At the PBE level, Ge8SnSi (Cm) shows a V/N of 24.8 Å³ per atom. According to PET-OMat-S (machine-learned potential), Sn substituting for Pb in Rb2PbO3 (Cmc21) (1 in 6) has a substitution energy E_sub of -2.18 eV. At the PBE level, a neutral vacant Si site (Va_Si) (site 2 of 2) in monoclinic GeSi2N4 (Cc) (28-atom host supercell, chemical potentials taken from the elemental phases) (remark: doubtful: it includes the strain energy of another functional's geometry) shows a formation energy of 9.84 eV. According to PET-MAD-S 1.6+D3(BJ) (machine-learned potential), trigonal PbSiC2 (P3m1) has a compression modulus of 134 GPa. According to PBE, a (001)-oriented monoclinic Ru2GaBi surface (P21) (5.1-Å-thick slab) has an E_vac − E_F of 3.82 eV. According to PBE, a (11-20)-oriented hexagonal ZrTiN2 surface (P-6m2) (9.2-Å-thick slab) has an E_vac − E_F of 3.59 eV. At the PET-OMAD-S+D3(BJ) (machine-learned potential) level, a two-dimensional structure of monoclinic SnPtS4 (P2/m) (2 layers thick) shows a cleaving energy of 0.68 J m⁻². According to HSE06@PBE, the (010) surface of Na2Zn2S3 (P21/c) (10.6 Å film) has a calculated direct band gap of 3.462 eV. Measurements on bulk Na2Zn2S3 (C2/c) find a band gap of 3.6 eV (powder, diffuse reflectance). At the PBEsol level, S substituting for N (site 6 of 8) in GeSi5N8 (Pm) (1 in 24) (remark: doubtful) shows a substitution energy E_sub of 4.75 eV. According to MACE-MPA-0 (machine-learned potential), TaW (Cmmm) has a V/N of 17.0 Å³ per atom. At the PBEsol level, neutral antisite Li on the Te sublattice (Li_Te) in tetragonal KLiTe (P4/nmm) (+1.5% biaxial strain in the (001) plane, 24-atom supercell) shows an average displacement of first-nearest-neighbor atoms away from the defect site of 0.091 Å and a largest host-atom relaxation distance of 0.154 Å. According to rev-vdW-DF2, a two-dimensional structure of monoclinic W3S4Se2 (Cm) (1-layer) has a calculated direct band gap of 1.809 eV. According to r²SCAN, tetragonal Cs2ClBr (P4/mmm) has a unit-cell edge length a of 5.992 Å and a c-axis length of 4.240 Å. At the r²SCAN level, A15 Nb3Sn (Pm-3n) shows a unit-cell edge length a of 5.302 Å. As measured, Nb3Sn (Pm-3n) has a = 5.291 Å (beta-W type, constant across 50-90 at.% Nb samples). According to AM05, a (100)-oriented tetragonal MoSi2 surface (8.0-Å-thick slab) has an E_vac − E_F of 4.75 eV. Measurements on MoSi2 (I4/mmm) find a work function of 4.5 eV (approximate mid-value of reported values). According to optB88-vdW, a two-dimensional structure of HfZrSSe2Te (remark: doubtful: it includes the strain energy of another functional's geometry) has an enthalpy of mixing from the two-dimensional end members Hf2SSe2Te and Zr2SSe2Te of the same structure type of -1.606 meV per atom. According to PBE, a substitutional S impurity at the N site (S_N) (site 3 of 5) in monoclinic B6N5P (Cm) (1/15 substitution) has a unit-cell edge length a of 10.16 Å, a b lattice parameter of 2.692 Å, a c-axis length of 6.514 Å, an average distance from the dopant site to its 4 nearest neighbors of 1.869 Å and a ΔV_atom/V_atom of 3.775 %. At the LDA level, monoclinic Nb3WS5Te3 (Cm) (remark: doubtful: it includes the strain energy of another functional's geometry) shows an enthalpy of mixing ΔH_mix from the Cm end members W4S5Te3 and Nb4S5Te3 of 3.435 meV per atom. At the LDA level, neutral antisite Nb on the W sublattice (Nb_W) in trigonal NbWS2Se2 (P3m1) (calculated in a cell of 24 atoms) (remark: doubtful) shows a density of states within about 0.4 eV of the Fermi energy of 0.510 states/eV per atom. At the PBE+D3(BJ) level, a substitutional Se impurity at the Cl site (Se_Cl) (site 1 of 3) in monoclinic NbCl4 (C2/m) (1/24 substitution) shows a net μ_spin per cell of 0.999 μ_B and a largest atomic spin magnetic moment of 0.642 μ_B. At the PET-MAD-S 1.6 (machine-learned potential) level, hexagonal NbW2CN2 (P-6m2) shows a single-crystal elastic constant C44 of 178.4 GPa. At the PBE level, tetragonal RhCuAl4 (I422) shows a density of states within about 0.4 eV of the Fermi energy of 0.421 states/eV per atom. According to LDA, a substitutional Al impurity at the Si site (Al_Si) in orthorhombic NiSi (Pnma) (1/16 substitution) has a density of states within about 0.4 eV of the Fermi energy of 0.285 states/eV per atom. According to HSE06@PBE, a sheet of Sn3GeS4Se4 (P3m1) (1 layer) has a calculated electronic band gap of 1.19 eV.